Computed values

Task: estimate the r²SCAN+D3(BJ) result for Hf$_4$S$_5$Se$_5$Ti (P3m1) (+1% biaxial strain in the (0001) plane).
Answer: calculated band gap 0.28 eV

Task: estimate the PBEsol result for ordered Ag$_2$Ga$_{2.5}$Al$_{0.5}$ (P4/mmm).
Answer: calculated band gap 0.00 eV

Task: estimate the HSE12 result for N$_4$UW (P4/mmm) (+1.5% biaxial strain in the (001) plane, other dimensions held).
Answer: calculated band gap 0.00 eV

Q: What does PBEsol give for CsPbCO$_3$H (P-6m2)?
A: The calculated band gap is 1.08 eV.

Task: estimate the rVV10 result for C4H6N10 (P21/c).
Answer: calculated band gap 1.39 eV

Task: estimate the HSE06 result for CrNaTe$_2$ (R-3m).
Answer: calculated band gap 0.24 eV

In experiments on unstrained Na0.5Bi0.5TiO3 (alloy, R3c), the optical gap is 3.03 eV (ceramic, direct-gap Tauc extrapolation, UV-visible Tauc plot).
Q: What does PBEsol+U give for sodium bismuth titanate (NaBiTi$_2$O$_6$) (R3) (+2.4% biaxial strain in the (0001) plane)?
A: The calculated band gap is 2.61 eV.

Q: What does r2SCAN give for NbNi$_3$Ta (P4mm)?
A: The calculated band gap is 0.00 eV.

Task: estimate the r²SCAN+rVV10 result for B$_6$GaN$_8$Sc (Pmm2) (at 1 GPa).
Answer: calculated band gap 0.23 eV

Q: What does GW (G0W0@r²SCAN) give for C$_3$H$_6$CrN$_2$O$_6$ (P2$_1$/m)?
A: The calculated band gap is 3.98 eV.

Q: What does HISS give for AgMnSe$_4$SnZn (C2) (spins parallel)?
A: The calculated band gap is 0.00 eV.

Q: What does PBEsol give for ordered Al$_{1.5}$Ga$_{0.5}$Se$_3$ (Cm) (+3% biaxial strain in the (001) plane, other dimensions held)?
A: The calculated band gap is 2.00 eV.

As measured, SiC (6H, P63mc) has a band gap of 3.03 eV.
Q: What does GW (G0W0@r²SCAN) give for silicon carbide (SiC) (P-3m1) (remark: doubtful)?
A: The calculated band gap is 2.21 eV.

Q: What does HSE06 give for Al$_2$CoFe$_2$Ga$_2$ (Fmmm) (-1.5% biaxial strain in the (001) plane)?
A: The calculated band gap is 0.00 eV.

Q: What does HSE06 give for Cu$_2$GeTe$_4$Zn (Fmm2)?
A: The calculated band gap is 0.40 eV.

Task: estimate the HSE06 result for Ga5Al3P8 (Amm2) (-3% uniaxial strain along [001]).
Answer: calculated band gap 1.98 eV

Measurements on O3SnTi (R-3) find a band gap of 1.82 eV (powder, diffuse reflectance).
Q: What does HSE06 give for O$_3$SnTi (I4/m)?
A: The calculated band gap is 2.24 eV.

Q: What does HSE06+D3(BJ) give for Se$_3$Te$_3$TiZr$_2$ (P3m1) (at 1.5 GPa)?
A: The calculated band gap is 0.00 eV.

Task: estimate the PBEsol result for Ag$_2$BiScSe$_4$ (Amm2).
Answer: calculated band gap 0.66 eV

Task: estimate the HISS result for CoFe$_5$Rh$_2$ (I4/mmm) (-2.25% biaxial strain in the (001) plane).
Answer: calculated band gap 0.00 eV

Q: What does HSE06 give for As$_5$In$_6$P (C222) (+1% biaxial strain in the (100) plane)?
A: The calculated band gap is 0.40 eV.

Q: What does vdW-DF-C09 give for Mn$_3$PdPt$_2$ (P3m1) (no spin)?
A: The calculated band gap is 0.00 eV.

Task: estimate the HSE06+D3(BJ) result for C$_{10}$H$_{10}$Cl$_4$N$_2$Pt (C2/m) (at 1 GPa).
Answer: calculated band gap 2.06 eV

Q: What does HSE06 give for AlAuSe$_4$Sn (I-4)?
A: The calculated band gap is 1.51 eV.